Computed values

Compound	Space group	System	Theory	Volume [A^3/atom]	experimental value
FeNi12Sn3	P4/mmm	-	MACE-MPA-0 (machine-learned potential)	12.4	-
ordered AgPdSb0.5As0.5	P4mm	-	HISS	18.0	-
AgBaScSe3	P2_1/m	-0.8% biaxial strain parallel to (001)	PET-OMat-S (machine-learned potential)	26.3	-
LaAu2SbAs	P4/nmm	-	PET-OMat-S (machine-learned potential)	24.0	-
CoCu2	P-3m1	+1.5% biaxial strain parallel to (0001)	PBEsol	11.2	-
In2GaBP4	Amm2	-	PET-OMat-S+D3(BJ) (machine-learned potential)	20.0	-
Cl6W	R-3	at 3 GPa	vdW-DF-C09	21.1	Cl6W (R-3) at ambient pressure: volume = 25.50 Å³/atom (diffraction)
CoFe2Ni4Pt	P4/mmm	-	MACE-MPA-0 (machine-learned potential)	11.9	-
CW2Zn	R-3m	-	HSEsol+SOC	12.8	-
Sr9Cd4Bi9	Pbam	-	MACE-MPA-0 (machine-learned potential)	35.6	-
rhombohedral Lu6MoO12	-	-	PBEsol0	12.5	-
GaLiTe2	I4/mcm	-	r2SCAN	27.2	-
AgInSeTe	Cc	P1-ordered, unlike-pair fraction 67%	PBEsol	30.1	-
Ni2MnAl	Fm-3m	-	PBEsol	11.7	-
ordered Al0.25Ga0.75Te0.25Se0.25S0.5	P1	P1-ordered, unlike-pair fraction 50%	MACE-MPA-0+D3(BJ) (machine-learned potential)	24.2	-
LuScSi	I4/mmm	-	PBEsol	21.0	-
CCuNb2S2	P3m1	-	r2SCAN	14.7	-
NiO4Sr2	Fd-3m	-	PBEsol	15.1	-
Zr6CN4O	C2	-1.5% biaxial strain in the (001) plane	PBEsol	11.8	-
HfO8SiTi2	Pmmn	-	PBEsol	10.3	-
CaMgCu2Al2	P-3m1	-	SevenNet-0 (machine-learned potential)	18.6	-
La2CrRu3P4	P-4m2	-	PET-OMat-S (machine-learned potential)	17.0	-
CV2	P-3m1	-	HSEsol	10.3	CV2 (Pbcn): volume = 10.99 Å³/atom (diffraction)
Mo3RhV4	P4/mmm	-	PET-OMat-S (machine-learned potential)	14.3	-